Computed values

Crystal & Symmetry & Case & Functional & Remark & Result & measured \\
\hline
Heusler Ni2MnSn & Fm-3m & (110) surface, 6.4 Å film & DFT-LDA & - & electronic DOS in a window of about ±0.2 eV centered on the Fermi energy 0.622 states/eV per atom; spin polarization around the Fermi energy -18.70 %; largest on-site spin moment 3.967 μB & - \\
Nb$_{2}$CN & C2/m, no. 12 & - & RPBE & doubtful: it includes the strain energy of another functional's geometry & formation energy -0.8 eV/atom & - \\
BN & Cmc21 & neutral B interstitial, under +1.6% of biaxial strain in the (11-20) plane, 32-atom cell & DFT (PBEsol) & - & M$_{tot}$ per cell 0.906 μB; largest on-site spin moment 0.329 μB & - \\
TaWMo & Fmm2 & (010) surface, 6.9 Å film & DFT-LDA & doubtful: it includes the strain energy of another functional's geometry & surface energy σ 3.5 J m-2 & - \\
(100) Mn$_{2}$Sb surface & P4/nmm, no. 129 & 7.7 Å slab & DFT (PBEsol) & not the ground state & spin polarization around the Fermi energy -9.28 %; largest on-site spin moment 3.181 μB & - \\
Ti2CSi & Pmn21 & - & PW91 & - & electronic DOS in a window of about ±0.2 eV centered on the Fermi energy 0.398 states/eV per atom & - \\
HfWN$_{2}$ & P$\bar{6}$m2, no. 187 & - & DFT (PBE) & - & formation energy -0.9 eV/atom & - \\
Sn$_{5}$ZnO$_{6}$ & Pm, no. 6 & - & r²SCAN+D3(BJ) & - & average interlayer distance d 4.776 Å & - \\
La8O8TeSSe2 & C2/m & - & SevenNet-0 (machine-learned potential) & - & V/N 21 Å^3/atom & - \\
YAlGe & Cmcm, no. 63 & - & DFT (PBEsol) & - & formation energy -0.7 eV/atom & - \\
GeSi$_{3}$C$_{3}$Sn & P3m1, no. 156 & Al at the Ge position ($\mathrm{Al_{Ge}}$), site fraction 1/4 & r2SCAN meta-GGA & - & electronic DOS in a window of about ±0.4 eV centered on the Fermi energy 0.136 states/eV per atom & - \\
GaSe & P$\bar{6}$m2, no. 187 & - & HSE06@PBE & - & calculated minimum vertical band gap 1.489 eV & smallest direct gap 2.03 eV (ε, single crystal, optical absorption) \\
cadmoselite (CdSe) & - & (11$\bar{2}$0) surface plane, 4.3 Å slab & DFT (PBEsol) & - & surface energy σ 0.3 J m-2 & - \\
Al$_{2}$AsSb & P3m1, no. 156 & - & SCAN & - & calculated energy band gap 0.7 eV & - \\
GaAl$_{5}$As$_{6}$ & Pmm2, no. 25 & - & LAK & doubtful: it includes the strain energy of another functional's geometry & formation energy -0.6 eV/atom & - \\
ZrTiN2O & Cc & - & MACE-MPA-0 (machine-learned potential) & - & formation energy -2.0 eV/atom & - \\
TiRhCu$_{2}$Al$_{8}$ & P422, no. 89 & - & DFT-LDA & - & electronic DOS in a window of about ±0.4 eV centered on the Fermi energy 0.485 states/eV per atom & - \\
Pt$_{3}$CuAl$_{4}$ & R3, no. 146 & - & DFT (PBEsol) & - & formation energy -0.9 eV/atom & - \\
Hg2ZnTe3 & Imm2 & (100) surface, 9.1 Å film & revPBE+D3(BJ) & - & EA 4.1 eV & - \\
HfSTe & P3m1, no. 156 & two-dimensional crystal, 4-layer & PBE+D3(BJ) & - & electronic DOS in a window of about ±0.2 eV centered on the Fermi energy 0.222 states/eV per atom & - \\
HfTi$_{4}$N$_{5}$ & R$\bar{3}$m, no. 166 & - & WC & - & formation energy -2.2 eV/atom & - \\
(10$\bar{1}$0) wurtzite ZnO surface & P6$_{3}$mc, no. 186 & 8.4 Å slab & DFT (PBEsol) & - & E$_{vac}$ − E$_{VBM}$ 5.9 eV & ionisation energy 8 eV ((10-10) face) \\
wurtzite AlSb & P63mc & (11-20) surface, 4.4 Å film & DFT (PBE) & - & EA 3.8 eV & AlSb (zincblende, F-43m): electron affinity 3.65 eV \\
(010) Ge$_{2}$BiSbTe$_{5}$ surface & Cm, no. 8 & 12.3 Å slab & DFT-LDA & doubtful: it includes the strain energy of another functional's geometry & surface energy σ 0.3 J m-2 & - \\
Li3Cd & Fm-3m & (110) surface, 9.3 Å film & PBEsol+D3 & doubtful: it includes the strain energy of another functional's geometry & surface energy σ 0.8 J m-2 & - \\
WAsBr & Pm, no. 6 & two-dimensional crystal, 2-layer & PBE+D3(BJ) & doubtful & electron work function 5.1 eV & - \\
CuAu-ordered Ga2AsP & P-4m2 & - & GFN1-xTB (tight binding) & - & Θ$_{D}$ (elastic) 315.5 K & - \\
(100) CsAg$_{3}$S$_{2}$ surface & C2/m, no. 12 & 7.3 Å slab & r2SCAN meta-GGA & - & average nearest-neighbor distance 2.616 Å; geometric slab thickness excluding atomic radii 7.184 Å; shortest interatomic distance 2.360 Å & - \\
(100) CaZnBiF surface & P4/nmm, no. 129 & 6.3 Å slab & DFT (PBEsol) & - & surface energy σ 0.5 J m-2 & - \\
FeCl$_{3}$ & - & two-dimensional crystal & HSE03 & not the ground state & EA 6.0 eV & - \\
(100) BaSrZrTiO$_{6}$ surface & I$\bar{4}$, no. 82 & 11.4 Å slab & DFT (PBEsol) & - & E$_{vac}$ − E$_{VBM}$ 6.1 eV & - \\
MgHg2 & I4/mmm & (110) surface, 11.1 Å film & DFT (PBE) & - & electron work function 4.0 eV & - \\